DFT results

| compound | space group | functional | remark | result | measured |
|---|---|---|---|---|---|
| CdCN2 | I-4m2 | DFT-r2SCAN | - | electron density-of-states effective mass 0.70 m_0; m*e along the lightest axis 0.70 m_0; electron effective mass in the heaviest direction 0.71 m_0; splitting between the lowest and next conduction bands at the conduction band minimum 4.17 eV; m*_DOS,h 2.45 m_0; minimum eigenvalue of the hole effective-mass tensor 0.61 m_0 | - |
| rhombohedral K2SnAs2O6 | R-3m | DFT-HSE06 | without LO-TO splitting | highest optical phonon frequency at Γ 783 cm⁻¹ | - |
| double perovskite Na2LiAlH6 | - | DFT-HSE06 | - | computed band gap Eg 3.8 eV | - |
| orthorhombic Sr3NiO4 | Immm | r²SCAN+U+rVV10 | - | net magnetization 0.0 μB/atom | - |
| tetragonal Tl2SrCl4 | I4/mmm | r²SCAN+rVV10 | - | min. optical phonon freq. 44 cm⁻¹; highest phonon frequency 205 cm⁻¹ | - |
| cubic Li2PtAl | F-43m | r²SCAN, from the optical spectrum | - | free-carrier plasma energy 7.56 eV | - |
| orthorhombic RbYMo2O8 | Pbcn | DFT-r2SCAN | - | atomic volume 16 Å3/atom | - |
| trigonal CaZn2As2 | P-3m1 | a calculation of effective masses (r²SCAN on HSE06's structure, without spin-orbit coupling) | - | direction-averaged hole mass 0.35 m_0; electron density-of-states effective mass 0.38 m_0; m*e along the lightest axis 0.13 m_0; electron effective mass in the heaviest direction 3.65 m_0; splitting between the lowest and next conduction bands at the conduction band minimum 0.67 eV; m*_DOS,h 0.65 m_0 | - |
| trigonal CeHg2O2F4 | P-3m1 | r²SCAN+rVV10 | - | formation energy from the elements -2.3 eV per atom | - |
| cubic LiRh | Pm-3m | DFT-r2SCAN | - | formation energy from the elements 0.1 eV per atom | - |
| rhombohedral GeSiO3 | R-3 | DFT-r2SCAN | - | minimum eigenvalue of the hole effective-mass tensor 0.56 m_0; hole effective mass in the heaviest direction 0.64 m_0; splitting between the top two valence bands at the VBM 2.25 eV; smallest splitting between the lowest and next conduction bands near the conduction band minimum 0.90 eV; smallest energy separation to the next band among states near the valence band maximum 2.08 eV | - |
| hexagonal ScCo3B2 | P6/mmm | DFT-PBEsol | - | atomic volume 10 Å3/atom | volume = 10.23 Å³/atom (diffraction) |